Simulation summary

Within SevenNet-l3i5 (machine-learned potential), intermetallic Ba₂PdGa in R3m, no. 160 is found to have a softest optical mode frequency at q = 0 (negative if unstable) of 36.74 cm^-1.

Within MACE-MPA-0 (machine-learned potential), CsKLi₂Cl₄ (cesium potassium lithium chloride) in Cmmm, no. 65 is found to have a formation energy of -1.74 eV per atom.

ZrIr in Cmcm was studied in r2SCAN+SOC, where its cell volume per atom equals 17.7 Å³ per atom. Experiment gives ZrIr (Pm-3m) a volume of 18.26 Å³/atom (diffraction).

Within BEEF-vdW, Pb₄At₅I₃ in Cm, no. 8 is found to have a cell volume per atom of 50.1 Å³ per atom.

BaCa8As6 in R-3 (on the lattice of BaSr8As6) was studied in GGA-PBEsol, where its softest optical mode frequency at q = 0 (negative if unstable) equals 30.96 cm^-1.

Within r2SCAN+D3(BJ), SrTa₂S₆ (strontium tantalum sulfide) in P3̄1m, no. 162 is found to have a mean electronic dielectric constant ε∞ of 7.905 and a zero-frequency electronic refractive index (directional average) of 2.812.

Within r2SCAN meta-GGA, CsKAg₂O₄ (cesium potassium silver oxide) in C2, no. 5 is found to have a cell volume per atom of 22.8 Å³ per atom.

AlGaSTe₂ in Cc, no. 9 was studied in GGA-PBEsol, where its incompressibility equals 26 GPa.

Within r2SCAN meta-GGA, MgTiF₆ (magnesium titanium fluoride) in Fm3̄m, no. 225 is found to have a static dielectric constant κ of 6.0.

NiAs-type ScTe was studied in HSE06 hybrid DFT, where its DOS near EF (about ±0.2 eV) equals 0.538 states/eV per atom and its Fermi velocity averaged over the Fermi surface equals 3.649 10⁵ m/s.

Cd2PbO4 in C2/m was studied in GGA-PBEsol, where its softest optical mode frequency at q = 0 (negative if unstable) equals 53.95 cm^-1.

intermetallic Fe₂Pd₃Cu in P4/mmm, no. 123 was studied in EAM (force field), where its cell volume per atom equals 13.4 Å³ per atom.